Simulation summary

| formula | space group | lab value | method | remark | E_f [eV per atom] |
|---|---|---|---|---|---|
| PdO (palladium monoxide) | No. 216 | PdO (P42/mmc): formation enthalpy = -27.6 kcal/mol, or -0.598 eV/atom (298 K) | GGA-PBE | doubtful: a missing or small moment may come from starting with too little spin, or none | 0.2 |
| Ta2Se5 | No. 65 | - | rSCAN | doubtful: it includes the strain energy of another functional's geometry | -0.5 |
| TaAlCo6 | P-6m2 | - | AM05 | doubtful: it includes the strain energy of another functional's geometry | -0.2 |
| Ge2Bi2Te5 | Cm | Ge2Bi2Te5 (P-3m1): formation enthalpy = -210 kJ/mol (powder, 298 K, EMF of concentration cells) | optB88-vdW | - | -0.1 |